How well do first-principles methods describe SnHPO3 (Cc)?

Volume
- measured: 14.62 Å³/atom (295 K, diffraction)
- calculated, r²SCAN: 15.01 Å³/atom
- calculated, rev-vdW-DF2: 14.14 Å³/atom
- calculated, r2SCAN+rVV10: 13.96 Å³/atom